* Mg<sub>2</sub>GeO<sub>4</sub> (Fd-3m), +2% biaxial strain in the (001) plane: PBEsol V/N 10.3 A^3/atom [experiment: unstrained Mg2GeO4 (Fd-3m): volume 10.01 Å³/atom (diffraction)]
* Na<sub>4</sub>AuIBrCl (P2/m): r2SCAN V/N 27.1 A^3/atom
* wurtzite BeO, +2% biaxial strain in the (10-10) plane: r2SCAN V/N 7.1 A^3/atom [experiment: unstrained BeO (P63mc): volume 6.90 Å³/atom (diffraction)]
* tetragonal H<sub>4</sub>NI: r2SCAN+D3(BJ) V/N 13.4 A^3/atom
* CaAu<sub>2</sub>SiSTe<sub>3</sub> (Cm): PBEsol V/N 27.5 A^3/atom
* rhombohedral BaTiO<sub>3</sub>: SevenNet-l3i5 (machine-learned potential) V/N 13.6 A^3/atom [experiment: volume 12.84 Å³/atom (diffraction)]
* CsYHgSe<sub>3</sub> (Cmcm): r2SCAN V/N 31.9 A^3/atom [experiment: volume 30.65 Å³/atom (153 K, diffraction)]
* NbPtMo2S8 (P-6m2): rVV10 V/N 19.3 A^3/atom
* Ba2AuN (R-3m): WC V/N 27.2 A^3/atom
* Ta<sub>2</sub>WNb<sub>2</sub>C<sub>5</sub> (P3m1): r2SCAN V/N 11.3 A^3/atom
* NbWRu₆Si₄ (I4/mmm): HSE06 V/N 13.1 A^3/atom
* CaMg<sub>5</sub>As<sub>4</sub> (P-3m1), -3% biaxial strain in the (10-10) plane: r2SCAN V/N 21.4 A^3/atom